Simulation summary

| formula | space group | case | functional | remark | result | observed |
|---|---|---|---|---|---|---|
| In3GaN4 | P3m1 | +3.6% biaxial strain in the (10-10) plane | DFT-LDA | - | calculated energy band gap 0.0 eV | - |
| BaFe₂HfO₆ | R3, rhombohedral | (0001) biaxial strain, ε = -1.2% | DFT (PBEsol) | doubtful | CBM effective mass 5.71 m_0 | - |
| Ti₃Co₅ | Im3̄m, cubic | - | SevenNet-l3i5 (machine-learned potential) | - | volume per atom 12 A^3/atom | - |
| MoGeSi | I4mm, tetragonal | - | DFT (PBE) | - | modulus of rigidity (Hill average) 149.6 GPa; Young's modulus (Voigt–Reuss–Hill average) 351.7 GPa; c11 338.5 GPa; c12 111.1 GPa; c13 85.28 GPa; c33 385.4 GPa | - |
| γ-CuI | F4̄3m, cubic | - | GW (G0W0@PBE) | - | calculated energy band gap 1.7 eV | band gap = 3.12 eV (γ, zincblende, 0 K, direct) |
| ordered Hf₀.₅Zr₀.₅O₂ | Pc, monoclinic | uniaxial [010] strain of -1% | HSE06@PBE | - | calculated minimum direct band gap 6.173 eV | - |
| 33R-SiC | R3m | +0.5% uniaxial strain along [1-100] | DFT (PBE) | - | volume per atom 11 A^3/atom | unstrained SiC (P3m1): volume = 10.34 Å³/atom (diffraction) |
| chalcopyrite CuGaTe₂ | - | +1.6% biaxial strain in (001), no Poisson relaxation | DFT (PBE) | - | energy relative to the unstrained structure 4.671 meV atom⁻¹; average in-plane stress (σxx + σyy)/2 (tensile > 0) 1.575 GPa | - |
| TaVN2 | Pmm2 | -2% uniaxial strain along [100] | DFT (PBEsol) | - | density of electronic states g(E) within roughly 0.2 eV on either side of the Fermi level 0.113 states/eV per atom | - |
| Mg3FeB8 | Cmmm | +1% biaxial strain in the (001) plane | DFT (PBE) | - | volume per atom 9 A^3/atom | - |
| W3TaSi8 | P2/m | - | PET-OMAD-S (machine-learned potential) | without LO-TO splitting | ω_max(Γ) 405 1/cm | - |
| Ba2PbZrO6 | P4/mmm | - | MACE-MPA-0 (machine-learned potential) | - | formation energy from the elements -2.6 eV per atom | - |
| SI2 | P42/mnm | - | r²SCAN+D3(BJ) | doubtful | CBM effective mass 0.44 m_0 | - |
| CoMoS2Se2 | - | sheet | DFT (PBEsol) | - | workfunction 5.0 eV | - |
| Sc2LaAlO6 | R3 | - | DFT (PBEsol) | - | calculated minimum direct band gap 4.346 eV | - |
| TaReS₄ | P6̄m2, hexagonal | - | DFT (PBE) | doubtful: it includes the strain energy of another functional's geometry | formation energy from the elements -0.7 eV per atom | - |